Computed values

With r2SCAN, we obtain for tetragonal Pd2AgH2 (I4/mmm) an energy of formation of -0.07 eV/atom.
Calculations on KPO3 (Pnma) with r2SCAN yield an energy of formation of -2.44 eV/atom. In experiments on KPO3 (monoclinic, P21/c), the formation enthalpy is -1246 kJ/mol.
Calculations on NaLi2Br3 (Cmc21) with PBEsol yield an energy of formation of -1.52 eV/atom.
With PBE, we obtain for hexagonal RbCu2Si (P-6m2) an energy of formation of -0.01 eV/atom.
With vdW-DF-cx, we obtain for orthorhombic stannous sulfide (SnS) (Pnma) an energy of formation of -0.52 eV/atom. Measurements on it find a formation enthalpy of -100 kJ/mol (298 K).
Calculations on orthorhombic SrAlHO2 (Ima2) with r2SCANh yield an energy of formation of -2.49 eV/atom.
With r2SCAN, we obtain for La3B2N3 (P2/m) an energy of formation of -1.29 eV/atom.
Calculations on Ag2PdO2 (Immm) with r2SCAN yield an energy of formation of -0.32 eV/atom.
With r2SCAN, we obtain for tetragonal TlPb2Ta3O10 (P4/mmm) an energy of formation of -2.46 eV/atom.
With r2SCAN, we obtain for ZrBe2H2 (P-3m1) an energy of formation of -0.32 eV/atom.
With r2SCAN, we obtain for hexagonal KAcO2 (P63/mmc) an energy of formation of -2.76 eV/atom.
With r2SCAN+rVV10, we obtain for trigonal KBa2NH2 (P-3m1) an energy of formation of -0.58 eV/atom.
With r2SCAN, we obtain for tetragonal Pd2Hg2In (P4/mbm) an energy of formation of -0.26 eV/atom.
With r2SCAN, we obtain for CaAl2Si2-type BaMg2As2 an energy of formation of -1.15 eV/atom.
Calculations on orthorhombic yttrium dicarbide (YC2) (Cmcm) with r2SCAN yield an energy of formation of -0.33 eV/atom. Experimentally, YC2 (I4/mmm) has a formation enthalpy of -91 kJ/mol (Knudsen effusion mass spectrometry at 2270-2550 K).
With PBEsol, we obtain for trigonal BaLaAu2Sb2 (P-3m1) an energy of formation of -0.94 eV/atom.